meisserite (Na5UO2(HSO4)(SO4)3·H2O): theory against experiment

Volume: lab: 12.53 Å³/atom (293 K, diffraction) | calculated: r²SCAN 12.37 Å³/atom; r2SCAN+rVV10 12.03 Å³/atom